DFT results

With MACE-MPA-0 (machine-learned potential), we obtain for Rh2Sb in Fm-3m an E_f of -0.34 eV atom⁻¹.
Calculations on ZnLa₂O₄ in I4/mmm (+2.25% shear deformation between [110] and [001]) with DFT-PBEsol yield a mean nearest-neighbor separation of 2.134 Å, a smallest first-neighbour distance of lanthanum of 2.275 Å and a distance from lanthanum to the furthest atom in its first coordination sphere of 2.275 Å.
Calculations on ordered CdSe₀.₂Te₀.₈ in Imm2 with PET-OMat-S (machine-learned potential) yield a lowest optical-branch frequency at the BZ center (negative for an imaginary mode) of 29.51 cm⁻¹.
With rev-vdW-DF2, we obtain for Ge₃Bi₂Te₆ in R3m (ε_biax = -0.8% in the (0001) plane) a V/N of 30.5 A^3/atom. Experimentally, unstrained Ge3Bi2Te6 (R3m) has a volume of 28.37 Å³/atom (diffraction).
Calculations on HgGeSe₂ in Pmn2₁ (ε_biax = -2.4% in the (001) plane) with DFT-PBE (remark: doubtful: it relaxed to a cell whose proportions differ from the given one's by over 8%) yield a conduction-band effective mass of 0.32 m_e.
With DFT-r2SCAN, we obtain for Ta₂WMoP₄ in Pmm2 (-1% uniaxial deformation along [100]) a distance from molybdenum to the furthest atom in its first coordination sphere of 2.467 Å and a mean lateral strain ε_lat of 0.266 %.
Calculations on La₅Si₃ in I4/mcm with PET-OMat-S (machine-learned potential) yield an E_f of -0.60 eV atom⁻¹.
Calculations on Sc₂AlN₃ in P3̄m1 with PW91 yield a V/N of 10.5 A^3/atom.